DFT results

Formula	Symmetry	measured	Functional	Volume at 300 K with vibrations by PBEsol [Å³ per atom]
Ti4N3	Pm-3m	-	PBEsol, at 300 K with vibrations	10.59
β-Ga2O3	-	volume = 10.44 Å³/atom (273 K, diffraction)	PBEsol, at 300 K with vibrations	10.66
Zn2SrO3	No. 36	-	PBEsol, at 300 K with vibrations	14.15
Co6Ta2B	No. 225	-	PBEsol, at 300 K with vibrations	11.03